Mo (molybdenum), (001) face, 6.3 Å film | WC | work function 3.94 eV [experimental value: work function 4.53 eV (bcc, single crystal, (001) face)]
Al$_{2}$InN$_{3}$ (P3m1), O$_{\mathrm{i}}^{0}$, 36-atom cell | PBEsol | largest shift of a host atom 0.670 Å
L12 AlZr$_{3}$(111) slab, 7.6 Å film | PBE | surface energy 1.73 J/m²
BPS$_{4}$ (boron thiophosphate) (I-4), (100) face, 10.6 Å film | PBEsol | surface energy 0.59 J/m²
FeB-type titanium monosilicide (Pnma) | PBEsol | lattice constant a 6.454 Å | lattice constant b 3.620 Å | lattice constant c 4.963 Å | density 4.350 g/cm³ | mean distance to the nearest neighbour 2.467 Å | shortest distance between two atoms 2.390 Å [experimental value: a = 6.55, b = 3.64, c = 4.99 Å (published cell of synthetic TiSi, on the paper's own axes), density 4.21 g/cm³ (X-ray)]
LaNaTe$_{2}$(10-10) slab (R-3m), 7.9 Å film | vdW-DF-C09 | ionization potential 5.15 eV
CoAuSi2 (Pmn21), Cu substituting for Au, 25% Cu | PBE (remark: doubtful: the average over energy may be far from the value at the Fermi level itself, and can even change the other way) | density of states within about 0.4 eV of the Fermi level 0.321 states/eV per atom
NiMnTe$_{2}$(11-20) slab (R-3m), 3.8 Å film | PET-OMat-S (machine-learned potential) | surface energy 0.37 J/m²
Sb$_{4}$Se$_{3}$Te$_{3}$ (Pm) | MACE-MPA-0+D3(BJ) (machine-learned potential) | bulk modulus 37 GPa
AgLiCO$_{3}$ (P2$_{1}$) | r2SCAN (remark: doubtful) | hole mass (harmonic mean over directions) 2.142 m_e
Ge$_{3}$Si$_{3}$N$_{8}$ (R3), Va$_{\mathrm{N}}^{0}$ (next to 3 Si), 28-atom cell, from the pure elements | r2SCAN (remark: doubtful: it includes the strain energy of another functional's geometry) | defect formation energy 5.86 eV
wurtzite cadmium(II) sulfide | PBEsol | lattice constant a 4.118 Å | lattice constant c 6.703 Å | density 4.874 g/cm³ | mean distance to the nearest neighbour 2.518 Å | shortest distance between two atoms 2.518 Å [experimental value: a = 4.13, c = 6.69 Å (wurtzite), density 4.9 g/cm³ (greenockite, 298 K)]
Cd2SnSe3 (P-3m1), neutral Sn interstitial, 24-atom cell | PBE | largest shift of a host atom 2.354 Å
FeLaSi(100) slab (P4/nmm), 12.1 Å film | PBE (remark: doubtful) | work function 3.17 eV [experimental value: FeLaSi (P4/nmm): work function 3.2 eV (powder)]
Sc$_{2}$Y$_{2}$Si$_{3}$(11-20) slab (P-6m2), 4.7 Å film | PET-OMat-S (machine-learned potential) | surface energy 0.93 J/m²
α-tin(111) slab, 7.6 Å film, hydrogen-capped | r2SCAN | electron affinity 4.31 eV